Computed values

tetragonal CaMn2Ge2 in I4/mmm
functional: r²SCAN
atomic volume: 18.9 Å^3/atom
measured: volume 18.92 Å³/atom (diffraction)

orthorhombic YRh5Si2 in Immm
functional: r²SCAN
average Y Bader charge: 1.84 e
average Rh Bader charge: -0.79 e
average Si Bader charge: 1.06 e

cubic Cu3B7O13Cl boracite
functional: r²SCAN+U
atomic volume: 8.8 Å^3/atom

trigonal K3NpTi2O8 in P-3m1
functional: r²SCAN+U
width of the fully spin-polarized energy window below the VBM: 1.04 eV
width of the fully spin-polarized energy window above the CBM: 0.71 eV

Na2MnCl5 in Cmcm
functional: r²SCAN+U+rVV10
electron effective mass along the b axis: 8.3 m_e
effective electron mass in the c direction: 10 m_e
effective electron mass in the a direction: 45 m_e

Na2AgP2O7 in C2/c
functional: HSE
calculated minimum vertical gap between the valence and conduction bands: 2.34 eV

orthorhombic Ti6CrGa5 in Immm
functional: r²SCAN
atomic volume: 15.6 Å^3/atom

YPd2O4 in I41/a
functional: HSE
calculated VBM–CBM gap: 0.00 eV

rhombohedral Ba3YIrO6 in R-3c
functional: r²SCAN
average Bader volume per Ba atom: 22.9 Å3
average Bader volume per Y atom: 13.1 Å3
average Bader volume per Ir atom: 13.3 Å3
average Bader volume per O atom: 13.8 Å3

TaNbWMn in F-43m
functional: r²SCAN
ω_p: 5.53 eV
rms band velocity at the Fermi level: 6.81 ×10⁵ m/s
figure of merit ρ_0λ: 11.9 ×10⁻¹⁶ Ω m²
spin polarisation of the current: -57 %

tetragonal La4Cu2O in I4/mmm
functional: r²SCAN
ω_p: 3.11 eV
rms band velocity at the Fermi level: 3.28 ×10⁵ m/s
figure of merit ρ_0λ: 19.0 ×10⁻¹⁶ Ω m²
smallest principal plasma frequency: 1.50 eV
largest principal plasma frequency: 3.66 eV
product of resistivity and electron mean free path along the most favourable axis: 14.0 ×10⁻¹⁶ Ω m²

monoclinic Rb2Ba3Cu2Sb2S10 in C2/m
functional: r²SCAN+rVV10
b-axis hole effective mass: 1.5 m_e
hole effective mass m_h* at 8° to the [10−1] axis: 4.5 m_e
hole effective mass m_h* at 24° to the [101] axis: 10 m_e